Computed values

[r2SCAN] NbZn2 (space group P6/mmm): mean atomic volume = 15.2 Å^3/atom; vs observed: NbZn2 (P63/mmc): volume = 15.02 Å³/atom (diffraction)
[PET-OMat-S+D3(BJ) (machine-learned potential)] Hg₅S₂Se₃ (space group R3m): ΔHf = -0.16 eV/atom
[PBEsol on HSE06 bands with spin–orbit coupling] GeSi7 (space group Pmm2), +2% uniaxial strain along [001] (remark: doubtful): spherically averaged electron mobility μn (300 K) = 705.9 cm²/Vs, μe along the stress axis at room temperature = 1068 cm²/Vs, μn (⊥ stress, avg., 300 K) = 525.0 cm²/Vs, μp at room temperature (isotropic average) = 1721 cm²/Vs, μp (∥ stress, 300 K) = 1649 cm²/Vs, 300 K mobility of holes averaged over directions perpendicular to the stress = 1757 cm²/Vs
[PBEsol] Al₂GaAs₃ (space group R3): ΔHf = -0.39 eV/atom
[r2SCAN] LiCd2GaS4 (space group I-42m), +1.5% biaxial strain in the (001) plane: mean atomic volume = 22.9 Å^3/atom
[r2SCAN] WPt₂Cu (space group P4/mmm): ab-plane ρ × λ = 9.891 10⁻¹⁶ Ω m², ρλ along the c-axis = 11.31 10⁻¹⁶ Ω m²
[r2SCAN] Cd3ZnO4 (space group Pm), +5.4% shear strain between [001] and [010]: E(ε) − E(0) = 2.519 meV per atom, σ_shear = 1.001 GPa
[HSE06] Mg₂MnI₆ (space group C2/m), fixed Mg₂CaI₆ cell: theoretical energy band gap = 3.71 eV
[PET-OMat-S (machine-learned potential)] V₂AlZn₂ (space group P1): mean atomic volume = 14.3 Å^3/atom
[HSE06] Ba₂SrCu₃O₆ (space group C2/m): DOS near EF (about ±0.4 eV) = 0.149 states/eV per atom, E_mix (ref. SrCuO₂ and BaCuO₂, both P4/mmm) = 10.86 meV per atom
[N12] Zr₂GaC (space group R3̄m): mean atomic volume = 16.3 Å^3/atom
[MACE-MPA-0 (machine-learned potential)] InAl₂BAs₄ (space group P3m1): elastic constant C44 = 21.68 GPa, Poisson's ratio νH in the Hill approximation = 0.330, empirically predicted hardness HV = 4.042 GPa, polycrystalline longitudinal elastic wave velocity vl = 4.917 km s⁻¹, S-wave velocity of the polycrystalline material = 2.474 km s⁻¹, θD^el = 291.5 K
[PET-MAD-S 1.6+D3(BJ) (machine-learned potential)] LaH₂I (space group P3̄m1): elastic constant C44 = 8.29 GPa, Poisson's ratio νH in the Hill approximation = 0.242
[WC] wurtzite GaN (space group P63mc): theoretical minimum direct band gap = 1.832 eV; vs observed: band gap = 3.34 eV
[PBEsol] Cd₅STe₄ (space group R3m), +0.8% [11̄00] uniaxial strain (remark: without LO-TO splitting): highest phonon wavenumber at q = 0 (without LO–TO splitting) = 265 cm⁻¹
[HSE06] BaLaSi2 (space group Cmcm): DOS near EF (about ±0.2 eV) = 0.519 states/eV per atom
[AM05] KNbO₃ (space group P4mm): minimum optical phonon frequency ω_min at the Γ point (imaginary modes negative) = -123.5 cm⁻¹
[optB86b-vdW] Hf₂Zr₂CN₃ (space group P3̄m1): ΔHf = -1.68 eV/atom
[r2SCAN+SOC] TiW₂RuN₂ (space group Imm2): ΔHf = -0.45 eV/atom
[TASK] Na₂TeO₃ (space group P321): hole effective mass (harmonic mean over directions) = 4.853 m_e
[HSE06+D3(BJ)] InSb (space group P4/nmm) (remark: without LO-TO splitting): highest phonon wavenumber at q = 0 (without LO–TO splitting) = 163 cm⁻¹; vs observed: InSb (zinc blende, F-43m): highest zone-centre phonon = 180 cm⁻¹ (Raman spectroscopy)
[AM05] Hf2Co3Al (space group R-3m): DOS near EF (about ±0.2 eV) = 0.783 states/eV per atom
[r2SCAN] Co₃NiMn₄ (space group Im3̄m): minimum optical phonon frequency ω_min at the Γ point (imaginary modes negative) = 174.3 cm⁻¹
[LDA] AgPS₃ (space group Immm) (remark: doubtful: it relaxed to a cell whose proportions differ from the given one's by over 8%): ΔHf = -0.02 eV/atom
[HSE06] SrMgPdGe2 (space group I-4m2) (remark: without LO-TO splitting): highest phonon wavenumber at q = 0 (without LO–TO splitting) = 280 cm⁻¹
[HSE06] AuCuGa₂O₄ (space group P6̄m2), fixed AgCuGa₂O₄ cell: theoretical energy band gap = 1.43 eV
[HSE06] AgSF₆ (space group Fm3̄m): bulk modulus = 22 GPa
[HSE06+BSE] CsPbTlCl6 (space group P312), +2% biaxial strain in the (11-20) plane: electron–hole binding energy of the lowest direct excitonic state = 1.442 eV
[PET-OMat-S+D3(BJ) (machine-learned potential)] RbLiSnCl₆ (space group P312), under biaxial strain of -1.6% in the (0001) plane: mean atomic volume = 28.9 Å^3/atom
[r2SCAN+D3(BJ)-ATM] Li₂TiF₆ (space group P3̄1m): low-frequency dielectric constant = 9.7
[PET-OMat-S (machine-learned potential)] SrCaZnGa (space group Amm2) (remark: doubtful: it relaxed to a cell whose proportions differ from the given one's by over 8%; without LO-TO splitting): highest phonon wavenumber at q = 0 (without LO–TO splitting) = 165 cm⁻¹
[LDA] SiGe₃S₈ (space group I4̄2m): ΔHf = -0.49 eV/atom